Calculated properties

## AlInN2 (P4/mmm, no. 123)
HSE06@PBE results
theoretical energy gap: 2.39 eV
experiment: Al0.5In0.5N (alloy, wurtzite, P63mc): optical gap 2.56 eV (film, sputtered on sapphire, degenerate n-type 10^20-10^21 cm-3, Burstein-Moss shifted)

## zinc indium sulfide (P63mc, no. 186)
DFT (LDA) results
theoretical energy gap: 0.20 eV
experiment: band gap 2.5 eV (hexagonal, powder, 300 K, UV-Vis diffuse reflectance)

## bismuth telluride (R-3m, no. 166), two-dimensional crystal, 3 layers
r²SCAN+D3(BJ) results
theoretical energy gap: 0.64 eV
experiment: Bi2Te3 (rhombohedral tetradymite, R-3m): band gap 0.14 eV (film, 10 layers, 300 K, ARPES)

## NbMo2 (P-3m1), (0001) surface, 11.2 Å film
DFT (PBE) results
theoretical energy gap: 0.00 eV

## AuIn2 (Fm-3m), (110) surface, 9.2 Å film
DFT (LDA) results
theoretical energy gap: 0.00 eV
experiment: bulk AuIn2 (Fm-3m): band gap 0 eV (a metal, no gap)

## tungsten dinitride (P-6m2, no. 187)
HSEsol results
theoretical energy gap: 1.65 eV

## ZrSn2S6 (C2/m, no. 12), two-dimensional crystal, 2 layers
GLLB-SC results
theoretical energy gap: 2.03 eV

## rhombohedral graphite (carbon), two-dimensional crystal, 3 layers
vdW-DF results
theoretical energy gap: 0.00 eV
experiment: C (graphene): band gap 0.5 eV (monolayer, film, epitaxial layer periodically bonded to SiC substrate, grown at 1360 C; not free-standing graphene, angle-resolved photoemission)

## HfZr3O8 (P-42m)
DFT (PBE) results
theoretical energy gap: 4.13 eV

## In2NP (R3m, no. 160)
hybrid DFT (HSE06) results
theoretical energy gap: 0.00 eV

## zirconium titanate (110) (Pmc21, no. 26), 10.8 Å film
DFT (PBE) results
theoretical energy gap: 3.08 eV
experiment: bulk ZrTiO4 (alloy, Pbcn): band gap 3.65 eV (diffuse reflectance at room temperature)

## monoclinic zinc diphosphide (001), 7.4 Å film
GLLB-SC results
theoretical energy gap: 0.28 eV
experiment: bulk ZnP2 (beta, monoclinic, P21/c): band gap 1.6 eV (exciton optical spectroscopy)

## cobalt monophosphide, film with its surfaces parallel to the (100) planes, about 8 Å thick, with B for the outermost P
DFT (LDA) results
theoretical energy gap: 0.00 eV

## SiC (P-6m2), sheet, 1 layer
LAK results
theoretical energy gap: 2.89 eV
experiment: bulk SiC (2H, P63mc): band gap 3.3 eV (indirect)

## TiPtSi2 (100) (Pmn21, no. 31), 8.0 Å film
DFT (LDA) results
theoretical energy gap: 0.00 eV

## Ga8Te3SeS4, two-dimensional crystal
DFT (PBEsol) results
theoretical energy gap: 1.67 eV

## Y4InCu3 (Im-3m, no. 229)
WC results
theoretical energy gap: 0.00 eV

## α-PbO2-type silica
DFT (PBEsol) results
theoretical energy gap: 5.59 eV
experiment: SiO2 (amorphous): band gap 8.9 eV (approximate)

## BST50 (Fm-3m, no. 225)
PBE0 results
theoretical energy gap: 4.04 eV
experiment: Ba0.5Sr0.5TiO3 (alloy, Pm-3m): optical gap 3.2 eV (film, spin-coated at 8000 rpm on Si, annealed at 850 C, Tauc plot from reflectance)

## PbSnSTe (R3m)
hybrid DFT (HSE06) results
theoretical energy gap: 0.34 eV

## InGaAlAs3 (010) (Imm2, no. 44), 4.1 Å film
PBE0@PBE results
theoretical energy gap: 2.82 eV

## Cs4SnPb3Br12 (Im-3m)
HSE06@PBE results
theoretical energy gap: 1.77 eV

## HfZr (11-20) (P-6m2, no. 187), 8.0 Å film
DFT (PBEsol) results
theoretical energy gap: 0.00 eV

## InN (F-43m), (110) surface, 8.9 Å film
hybrid DFT (HSE06) results
theoretical energy gap: 1.10 eV
experiment: bulk InN (zincblende, F-43m): band gap 0.61 eV (direct)

## Sn2GeSiO8 (C2, no. 5)
HSE06@PBE results
theoretical energy gap: 4.48 eV

## antimony sulfoiodide (Pnma, no. 62)
GW (G0W0 from PBEsol) results
theoretical energy gap: 2.17 eV
experiment: optical gap 1.95 eV (paraelectric, 300 K, optical absorption edge)

## LiBiS2 (R-3m, no. 166)
DFT (PBE) results
theoretical energy gap: 1.41 eV

## tolbachite (copper(II) chloride), two-dimensional crystal, 1 layer
DFT (PBE) results
theoretical energy gap: 0.23 eV

## Ta2Te (P4/nmm, no. 129), two-dimensional crystal, 2 layers
DFT (r2SCAN) results
theoretical energy gap: 0.00 eV

## cadmium chloride (R-3m, no. 166), two-dimensional crystal, 1 layer
HSE06@PBE results
theoretical energy gap: 5.33 eV
experiment: bulk CdCl2 (R-3m): band gap 6.4 eV (single crystal, near-normal-incidence reflectance)

## w-boron nitride (11-20), 5.1 Å film
HSE06@PBE results
theoretical energy gap: 5.43 eV
experiment: bulk BN (phase not stated): band gap 6.4 eV (300 K, indirect)

## Ta3ZrNb2N3 (Cm)
DFT (r2SCAN) results
theoretical energy gap: 0.00 eV